DFT results

| Crystal | Symmetry | Case | Theory | Remark | Result | experiment |
|---|---|---|---|---|---|---|
| Lu2Cu(SO4)2(TeO3)2 | P-1 | - | r²SCAN+rVV10 | - | average volume per atom 13.7 Å³ per atom | volume 13.99 Å³/atom (298 K, diffraction) |
| Au4Sb2O5 | Pnna | - | DFT (r2SCAN) | - | magnetic moment 0.00 μ_B/atom | - |
| Lu4Zr3O12 | P-1 | - | hybrid DFT (HSE06) | - | theoretical band gap 5.83 eV | - |
| L21 Fe2VGa | - | - | DFT (r2SCAN) | - | maximum local magnetic moment 2.19 μB; saturation magnetisation μ_0M_s 0.00 T; magnitude of the spin polarisation P at the Fermi energy 0.00 % | - |
| δ-TaN (311) | - | - | DFT (r2SCAN) | perhaps lowered by a distortion | surface energy 1.20 J m-2 | - |
| Mg2Pt (321) | I4/mcm | - | DFT (r2SCAN) | - | surface energy 1.22 J m-2 | - |
| NaAgGa2O4 | P-3m1 | - | DFT (r2SCAN) | - | formation energy per atom -1.74 eV/atom | - |
| KZnP | P63/mmc | - | LAK | - | formation energy per atom -0.64 eV/atom | - |
| Heusler MgNi2In | Fm-3m | (331) surface, no spin | DFT (r2SCAN) | - | surface energy 1.40 J m-2 | - |
| YIrAl | Pnma | - | DFT (PBEsol) | - | average volume per atom 18.7 Å³ per atom | - |
| ordered CdTe0.25Se0.5S0.25 | I-42m | - | r²SCAN+rVV10 | - | shear modulus 15 GPa; modulus of elasticity 40 GPa | - |
| K2S3 | Cmc21 | - | DFT (r2SCAN) | - | magnetic moment 0.00 μ_B/atom | - |